crystal & space group & theory & result & experiment \\
\hline
BaS$_3$Ta & P6$_3$/mmc & r2SCAN meta-GGA & volume 23.7 Å³/atom & volume 23.31 Å³/atom (diffraction) \\
AlGaK$_2$Te$_4$ & C2 & r2SCAN+rVV10 & magnetic moment 0.00 μB/atom & - \\
CaGaPd & Pnma & r2SCAN meta-GGA & width of the hyperbolic range of photon energy 0.00 eV; chroma C* 8; lightness L* 80; redness a* 4; yellowness b* 7; least plasma energy over polarisations 3.29 eV & - \\
Li5I2Br3 & I4/mmm & r2SCAN, of the electrons alone, at long wavelengths & refractive index 1.850; birefringence 0.022 & - \\
orthorhombic BaCl2 & Pnma & r2SCAN, of the electrons alone, at long wavelengths & refractive index 1.749; birefringence 0.011 & refractive index 1.73 (α, at 589 nm) \\
CuK$_2$NbSe$_4$ & Fddd & r2SCAN+rVV10 & formation energy -1.09 eV/atom & - \\
CIn$_7$Nb$_2$ & R-3m & DFT (PBEsol) & volume 21.2 Å³/atom & - \\
BiCuI & R-3m & r2SCAN+rVV10 & volume 31.0 Å³/atom & - \\